Calculated properties

- InWO4 (space group C2/m, No. 12): r2SCAN theoretical least direct gap 1.26 eV
- Sr6YAl(BO3)6 (space group R-3, No. 148): HSE06 theoretical least direct gap 6.85 eV, theoretical band gap with spin-orbit coupling 6.82 eV
- NaRuO4 (space group I41/a, No. 88): r2SCAN theoretical least direct gap 0.47 eV
- Zn5Se4S (space group R3m): HSE06 theoretical least direct gap 2.51 eV; vs measured: ZnS0.2Se0.8 (P63mc): band gap 2.84 eV (nanostructure, UV-vis absorption edge)
- monoclinic InTaO4: HSE06 theoretical least direct gap 5.55 eV, theoretical band gap with spin-orbit coupling 5.36 eV
- perovskite LuGaO3 (space group Pnma): HSE06 theoretical least direct gap 5.72 eV, density 9.08 g/cm³, energy above competing phases 48 meV/atom; vs measured: LuGaO3 (phase not stated): density 8.8 g/cm³
- Hg2CdZnS4 (space group I-42m): HSE06 theoretical least direct gap 1.40 eV
- Ca2AlF7 (space group Pnma, No. 62): HSE06 theoretical least direct gap 9.67 eV
- SrTeO3 (space group P21/c): HSE06 theoretical least direct gap 5.22 eV, theoretical band gap with spin-orbit coupling 5.07 eV, density 5.02 g/cm³, energy above competing phases -16 meV/atom; vs measured: SrTeO3 (phase not stated): density 4.82 g/cm³
- Ca3Al3N5 (space group P-1): r2SCAN theoretical least direct gap 3.33 eV
- LiTa3O8 (space group C2/c, No. 15): HSE06 theoretical least direct gap 5.11 eV, theoretical band gap with spin-orbit coupling 4.98 eV, density 8.16 g/cm³, energy above competing phases -5 meV/atom
- Sr2Ga2O5 (space group Pbam, No. 55): HSE06 theoretical least direct gap 3.45 eV
- zincblende MgSe (space group F-43m, No. 216): HSE06 theoretical least direct gap 3.60 eV, density 3.24 g/cm³, energy above competing phases 6 meV/atom; vs measured: band gap 4.05 eV (zinc blende, 300 K); MgSe (phase not stated): density 4.21 g/cm³
- Sm(CO3)(OH) (space group P212121): HSE06 (remark: 4f levels left out) theoretical least direct gap 7.40 eV
- In2SiO5 (space group C2/c, No. 15): PBE0 theoretical least direct gap 4.27 eV, theoretical band gap with spin-orbit coupling 4.24 eV, density 5.63 g/cm³, energy above competing phases 17 meV/atom
- Cd3SeS2 (space group Cc, No. 9): HSE06 theoretical least direct gap 1.85 eV